{"formula": "InAsO₃", "sg": "No. 160", "xc": "PBEsol", "E_f [eV atom⁻¹]": -1.38}
{"formula": "calcium nitride", "sg": "No. 12", "xc": "r2SCAN", "E_f [eV atom⁻¹]": -0.91, "lab value": "Ca3N2 (Ia-3): formation enthalpy -439 kJ/mol (by oxide melt drop solution calorimetry)"}
{"formula": "FeCoSi₄", "sg": "No. 97", "xc": "HSE06", "theoretical band gap Eg [eV]": 0.00}
{"formula": "Mg₂AgAlS₄", "sg": "No. 121", "xc": "r2SCAN", "remark": "without LO-TO splitting", "highest phonon wavenumber at q = 0 (without LO–TO splitting) [cm⁻¹]": 438}